Sr3Ga2O6 (I4/mmm), (101)-oriented surface, 7.6 Å film; MS1; computed smallest direct gap: 2.403 eV
Si2CGe (Fmm2), (110)-oriented surface, 13.0 Å film; DFT-HSE06; computed smallest direct gap: 0.814 eV
Rb2CdF2Cl2 (I4/mmm), (100)-oriented surface, 6.9 Å film; DFT-HSE06; computed smallest direct gap: 4.924 eV
MgCdZn2Se4 (Cm), (010)-oriented surface, 8.2 Å film; DFT (LDA); computed smallest direct gap: 1.774 eV
In3Al2PAs4 (Imm2), (100) surface, 6.2 Å film; DFT-HSE06; computed smallest direct gap: 1.275 eV
InAl4N5 (I-4); DFT-HSE06; computed smallest direct gap: 4.156 eV; vs experiment: Al0.8In0.2N (alloy, P63mc): band gap 4.44 eV (film, in the basal plane, 300 K, spectroscopic ellipsometry)
scheelite-type LuVO4 (I41/a); HISS; computed smallest direct gap: 5.066 eV; vs experiment: LuVO4 (I41/amd): band gap 3.8 eV (single crystal)
Cd4HgS4Se (R3m), (11-20)-oriented surface, 4.2 Å film; DFT-HSE06; computed smallest direct gap: 2.738 eV
SrTeO4 (P2/c), (010) surface, 12.1 Å film; HISS+SOC; computed smallest direct gap: 4.821 eV
CdZn2S3 (P31m), (10-10)-oriented surface, 5.8 Å film; DFT-HSE06; computed smallest direct gap: 3.337 eV
Bi2O2S (Pnnm), (100) surface, 3.8 Å film; DFT-HSE06; computed smallest direct gap: 2.590 eV
ZrSnSe4 (P2/c); HSEsol; computed smallest direct gap: 1.012 eV
NaAlSe2 (I4/mcm), (100)-oriented surface, 3.8 Å film; HISS; computed smallest direct gap: 4.292 eV
In2PAs (Pmn21); DFT-HSE06; computed smallest direct gap: 0.697 eV
Be2ZnSe3 (Cc); DFT-HSE06; computed smallest direct gap: 3.856 eV
tetragonal YNbO4, (001)-oriented surface, 13.6 Å film; HSE12; computed smallest direct gap: 6.023 eV; vs experiment: bulk YNbO4 (C2/c): optical gap 4.3 eV (luminescence excitation spectrum)
ScSbSeTe2 (C2/m), sheet, 1 layer; r2SCAN+D3(BJ)+SOC; computed smallest direct gap: 1.135 eV
CsBH4 (F-43m); rev-vdW-DF2; computed smallest direct gap: 5.406 eV
B2PSb (R3m); DFT-HSE06; computed smallest direct gap: 1.747 eV
Tl2Cu2HfSe4 (C2/m); DFT-PBEsol (remark: doubtful: the gap is so narrow that the bands may be crossed or inverted); computed smallest direct gap: 0.089 eV
SrZrSe3 (Pnma), (010) surface, 3.9 Å film; DFT-HSE06; computed smallest direct gap: 2.506 eV
Au2BrI (P4_2cm), two-dimensional structure, 4 layers; TASK; computed smallest direct gap: 0.966 eV
Ba2TiSe4 (I4/mmm), (100) surface, 12.3 Å film; DFT-HSE06 (remark: doubtful: the cell's symmetry or starting geometry may have kept it from a lower structure); computed smallest direct gap: 0.762 eV
IrPTe (P21/c), (001) surface, 12.1 Å film; DFT-HSE06; computed smallest direct gap: 0.759 eV